We ran r2SCAN+U on MoCuF5 in C2/c, no. 15 and found that its volume is 13.8 Å³/atom.
We ran r2SCAN on Sc9B in R-3m and found that its volume is 23.2 Å³/atom.
When TlSbO3 in R-3 is calculated with r2SCAN, the volume is 18.3 Å³/atom. Experimentally, TlSbO3 (P6322) has a volume of 17.40 Å³/atom (diffraction).
When Hf2PNSe in R-3m, no. 166 is calculated with r2SCAN+rVV10, the volume is 18.2 Å³/atom.
We ran r2SCAN on Tc7Nb11O52 in P3, no. 143 and found that its volume is 14.8 Å³/atom.
When Zr5O3 in Cmc2_1, no. 36 is calculated with r2SCAN, the volume is 15.2 Å³/atom.
When WO2 in Pbcn, no. 60 is calculated with HSE06, the volume is 10.8 Å³/atom. Experimentally, WO2 (P21/c) has a volume of 11.09 Å³/atom (diffraction).
We ran r2SCAN on Au2Zn2O3 in P2/c, no. 13 and found that its volume is 13.4 Å³/atom.